Formula & Space group & Case & Theory & Remark & Result & measured \\
\hline
GaTlPAs & R3m, rhombohedral & - & PET-MAD-S 1.6 (machine-learned potential) & - & ΔE$_{f}$ -0.11 eV atom⁻¹ & - \\
Cd$_{3}$Ni$_{4}$Ge$_{3}$ & P2/m, monoclinic & - & PBEsol & - & bulk elastic modulus 136 GPa & - \\
Ti2RuFe & P4/mmm & - & PBEsol & - & ΔE$_{f}$ -0.59 eV atom⁻¹ & - \\
MgTe & Fm$\bar{3}$m, cubic & - & r2SCAN & - & G$_{Hill}$ 34.21 GPa; aggregate Young's modulus Y (VRH) 83.73 GPa; stiffness matrix element C11 95.62 GPa; stiffness matrix element C12 27.94 GPa; stiffness matrix element C44 34.46 GPa & - \\
GeSiO4 & C2 & - & PBE & - & calculated smallest direct gap 4.456 eV & - \\
hexagonal diamond Si & - & under biaxial strain of +3.6% in the (0001) plane & r2SCAN & - & mean atomic volume 21.4 A^3/atom & unstrained Si (Fd-3m): volume = 20.02 Å³/atom (diffraction) \\
AlYN$_{2}$ & C2, monoclinic & - & rSCAN & - & hole conductivity effective mass (directional harmonic mean) 0.499 mₑ & - \\
alpha-PbO2-type GeO$_{2}$ & - & - & SCAN & doubtful: it includes the strain energy of another functional's geometry & E − E(P3221) -59.04 meV per atom & - \\
CaSrTiZrO6 & F-43m & - & PBEsol & - & ΔE$_{f}$ -3.27 eV atom⁻¹ & - \\
Hf4NbN5 & R-3m & on the lattice of Ti4NbN5 & r2SCAN & - & DOS within ~0.2 eV of E$_{F}$ 0.277 states/eV per atom & - \\
Zn$_{2}$Be$_{2}$S$_{3}$Se & P3m1, trigonal & - & PBE & - & static dielectric constant ε$_{0}$ 8.9 & - \\
Ga$_{2}$NP & P3m1, trigonal & - & PET-OMat-S (machine-learned potential) & - & mean atomic volume 16.1 A^3/atom & - \\